cubic Ta2MoOs (space group Fm-3m) | PBEsol | atomic volume: 16.0 A^3/atom
monoclinic Zr6CN4O (space group C2), -3% biaxial strain in the (001) plane | r²SCAN | atomic volume: 11.8 A^3/atom
Ta3Nb4Ru6 (space group R-3m) | r²SCAN | atomic volume: 16.2 A^3/atom
M-type LuTaO4 (space group C2/c), +0.5% biaxial strain in the (001) plane | PET-OMat-S (machine-learned potential) | atomic volume: 12.0 A^3/atom [experiment: unstrained LuTaO4 (P2/c): volume = 11.92 Å³/atom (diffraction)]
Pt3SeS3Te2 (space group P3m1), P3m1 order with 67% unlike pairs | rev-vdW-DF2 | atomic volume: 20.3 A^3/atom
ZnMoH6 (space group R-3m) | r²SCAN | atomic volume: 6.2 A^3/atom
Ga2B2N3As (space group P3m1), at 2 GPa | LDA | atomic volume: 11.4 A^3/atom
monoclinic SrAuSe2 (space group C2/m) | HSE06 (remark: doubtful: the cells may differ in a second way, such as a distortion that only some of them made, so their differences needn't come from the stated change) | atomic volume: 26.8 A^3/atom
monoclinic OsTeSe (space group P2/m) | PET-OMat-S (machine-learned potential) | atomic volume: 21.5 A^3/atom
trüstedtite (Ni3Se4), +0.5% biaxial strain in the (001) plane | PET-OMat-S (machine-learned potential) | atomic volume: 17.8 A^3/atom [experiment: unstrained Ni3Se4 (C2/m): volume = 16.79 Å³/atom (diffraction)]
Fe5Si (space group P-3m1), +0.5% biaxial strain in the (0001) plane | PET-OMat-S (machine-learned potential) | atomic volume: 11.2 A^3/atom
orthorhombic Pt6Ag2Zn (space group Fmmm), +2.4% biaxial strain in the (001) plane | PET-OMAD-S (machine-learned potential) | atomic volume: 15.3 A^3/atom
monoclinic Ru2GeSi (space group P21) | PBEsol | atomic volume: 13.5 A^3/atom
MgSc2Ni (space group P4/mmm) | PBEsol | atomic volume: 19.1 A^3/atom
MgZnSe2 (space group R3m), +0.8% biaxial strain in the (10-10) plane | PET-MAD-S 1.6+D3(BJ) (machine-learned potential) | atomic volume: 24.3 A^3/atom
hexagonal Pd2Ge (space group P-62m) | PBEsol | atomic volume: 14.7 A^3/atom
L10 NiPt (space group P4/mmm), -1.2% biaxial strain in the (100) plane | PBEsol | atomic volume: 12.7 A^3/atom
monoclinic MoSn2S4Se2 (space group C2/m), -1% biaxial strain in the (001) plane | r2SCAN+rVV10 | atomic volume: 22.7 A^3/atom
trigonal InGaWO6 (space group P-31c) | PBEsol | atomic volume: 11.4 A^3/atom
orthorhombic VWNi8 (space group Pmmm) | PBEsol | atomic volume: 11.1 A^3/atom
orthorhombic TaCuAl (space group Imma) | r2SCAN+rVV10 | atomic volume: 14.2 A^3/atom
MgCd3O4 (space group Pmmm), +3% biaxial strain in the (001) plane | AM05 | atomic volume: 12.6 A^3/atom
K2SnF6 (space group Fm-3m) | r²SCAN | atomic volume: 16.5 A^3/atom
monoclinic Ag2AuSb4 (space group C2/m) | r²SCAN | atomic volume: 25.0 A^3/atom
BiSeI (space group P21/m), +1% biaxial strain in the (100) plane | r2SCAN+D3(BJ) | atomic volume: 36.2 A^3/atom [experiment: unstrained BiSeI (Pnma): volume = 32.34 Å³/atom (293 K, diffraction)]
orthorhombic AgSbO2 (space group Pma2) | rev-vdW-DF2 | atomic volume: 15.7 A^3/atom
orthorhombic TbPtC2 (space group Amm2) | PET-OMat-S (machine-learned potential) | atomic volume: 13.9 A^3/atom
trigonal CTi2 (space group P-3m1) | MS0 | atomic volume: 13.3 A^3/atom
cubic Heusler Mn3Ga, at 6 GPa | r²SCAN | atomic volume: 12.1 A^3/atom
rhombohedral Ir3RuTe8 (space group R-3) | r²SCAN | atomic volume: 22.7 A^3/atom
tetragonal Ag12Sn2BiPb (space group I4/mmm) | MACE-MPA-0 (machine-learned potential) | atomic volume: 20.4 A^3/atom
monoclinic K4NiO4 (space group C2/m), spins alternating (010) planes | r²SCAN | atomic volume: 17.5 A^3/atom